Calculated properties

With r2SCAN+rVV10, we obtain for SnS in Cmc21 (-4.5% biaxial strain in the (001) plane) a cell volume per atom of 24.0 Å3/atom. In the lab, unstrained SnS (Pnma) shows a volume of 24.54 Å³/atom (diffraction).